Simulation summary

We ran HSE on K2EuSiSe5 (P21/c) and found that its theoretical E_g (direct) is 2.26 eV. When it is measured, the band gap is 2.0 eV (monoclinic).
When Rb3Ta2AsS11 (Cc) is calculated with HSE, the theoretical E_g (direct) is 2.91 eV. As measured, it has an optical gap of 2.21 eV (powder, electronic absorption spectroscopy).
We ran DD-RSH-CAM with spin-orbit coupling on monoclinic Nb2Rb3AsSe11 (Cc) (at the r2SCAN+rVV10 geometry) and found that its theoretical E_g (direct) is 2.35 eV.
When perovskite praseodymium scandium oxide is calculated with optB88-vdW (remark: 4f levels left out), the theoretical E_g (direct) is 4.32 eV. Measurements on it find a band gap of 4.74 eV.
We ran HSE06+D3 on tetragonal caesium superoxide and found that its theoretical E_g (direct) is 1.94 eV.
We ran GGA-PBE on half-Heusler CdLiP (F-43m) and found that its theoretical E_g (direct) is 0.60 eV. Measurements on it find a band gap of 1.3 eV (half-Heusler).
When scheelite lithium yttrium tetrafluoride (at the r²SCAN equilibrium geometry) is calculated with mTASK, the theoretical E_g (direct) is 10.90 eV. As measured, it has a band gap of 10.0 eV (scheelite).
When normal spinel magnesium aluminium oxide (at the r²SCAN equilibrium geometry) is calculated with evGW0, the theoretical E_g (direct) is 9.07 eV.
We ran HSEsol on Ba3MgTa2O9 (P-3m1) and found that its theoretical E_g (direct) is 5.05 eV.
We ran OFR2 on cubic strontium difluoride (Fm-3m) and found that its theoretical E_g (direct) is 6.92 eV.
We ran CAM-B3LYP on claudetite I (arsenious oxide) (at the r2SCAN+rVV10 geometry) and found that its theoretical E_g (direct) is 8.32 eV. In the lab, As2O3 (P21/c) shows a band gap of 4.0 eV (monoclinic).
When orthorhombic zinc germanium dinitride (Pna21) is calculated with optB88-vdW, the theoretical E_g (direct) is 1.69 eV. When it is measured, the band gap is 3.4 eV (photoluminescence).
We ran an optimally tuned hybrid with spin-orbit coupling on cubic boron antimonide (at the r²SCAN equilibrium geometry) and found that its theoretical E_g (direct) is 3.10 eV.
We ran GGA-PBEsol on orthorhombic AgVO8I2 (Pccn) and found that its theoretical E_g (direct) is 0.99 eV.
When orthorhombic CdCs2Ge3Se8 (P212121) is calculated with HSE06+D3, the theoretical E_g (direct) is 2.38 eV. In experiments on it, the band gap is 2.49 eV (orthorhombic).
When MnI2 (P-3m1) is calculated with HSEsol, the theoretical E_g (direct) is 3.64 eV. As measured, MnI2 (P-3m1) has a band gap of 4.4 eV (film, 1 layer, scanning tunnelling microscopy and spectroscopy).
We ran DD-r2SCANH with spin-orbit coupling on tetragonal bismuth(III) oxychloride (P4/nmm) (at the r2SCAN+rVV10 geometry) and found that its theoretical E_g (direct) is 4.26 eV. Experimentally, it has a smallest direct gap of 3.5 eV (298 K, optical absorption).
We ran CAM-B3LYP on cubic ZrW2O8 (zirconium tungstate) (P213) (at the r²SCAN equilibrium geometry) and found that its theoretical E_g (direct) is 8.43 eV. In experiments on ZrW2O8 (P213), the band gap is 4.0 eV (powder).
When tetragonal CdTl4I6 (P4/mnc) is calculated with BEEF-vdW, the theoretical E_g (direct) is 2.26 eV. Experimentally, it has a band gap of 2.8 eV.
When pyrite-type platinum diantimonide (Pa-3) (at the r²SCAN equilibrium geometry) is calculated with HSE06 with spin-orbit coupling, the theoretical E_g (direct) is 0.35 eV. When it is measured, the smallest direct gap is 0.4 eV.
When monoclinic Na2Ti6O13 (disodium hexatitanate) (C2/m) is calculated with r2SCAN+D3, the theoretical E_g (direct) is 3.49 eV. As measured, Na2Ti6O13 (C2/m) has a band gap of 3.5 eV (powder).
When RbCuZrSe3 (Cmcm) is calculated with PBE0, the theoretical E_g (direct) is 1.68 eV. In the lab, it shows a band gap of 0.95 eV (diffuse reflectance).
When Nb3Se5Cl7 (P21/m) is calculated with B3LYP (remark: it relaxed far from the starting structure), the theoretical E_g (direct) is 2.77 eV. Experiment gives it a band gap of 1.49 eV (monoclinic, 300 K).
We ran r2SCAN+rVV10 on CsGdHgSe3 (Cmcm) and found that its theoretical E_g (direct) is 1.85 eV. When it is measured, the band gap is 2.53 eV (orthorhombic, single crystal, (001) face).